DFT results

In experiments on BiVO4 (I41/amd), a = 7.307, c = 6.466 Å. According to vdW-DF2, tetragonal zircon BiVO4 (space group I41/amd) has a lattice constant a of 7.476 Å and a lattice constant c of 6.624 Å.

In the lab, KV4O10 (Cmcm) shows a volume of 13.26 Å³/atom (diffraction). At the LAK level, KV4O10 (space group Cmcm) shows a volume of 13.4 Å³ per atom.

Experiment gives CsBr (Pm-3m) a zone-centre TO phonon of 73 cm⁻¹ (CsCl type, infrared reflectivity oscillator fit). According to revTPSS, B2 caesium bromide has a TO phonon at Γ of 64.3 cm⁻¹.

Experimentally, CsF (Fm-3m) has a volume of 27.11 Å³/atom (diffraction). At the rVV10 level, NaCl-type caesium fluoride shows a volume of 26.9 Å³ per atom.

At the QSGW with the vertex level, Hg3AsS4Br (space group P6_3mc) (r2SCAN-optimized structure) shows a computed least direct gap of 3.11 eV.

At the BEEF-vdW level, CrC6O6 (hexacarbonylchromium(0)) (space group Pnma) shows a computed least direct gap of 3.52 eV.

In the lab, Fe2GeO4 (Fd-3m) shows a = 8.411 Å (spinel). At the r2SCAN0 level, Fe2GeO4 (space group Fd-3m) shows a lattice constant a of 8.375 Å.

According to LAK, EuPd2Si2 (space group I4/mmm) has a spin moment of Eu of 6.73 μB.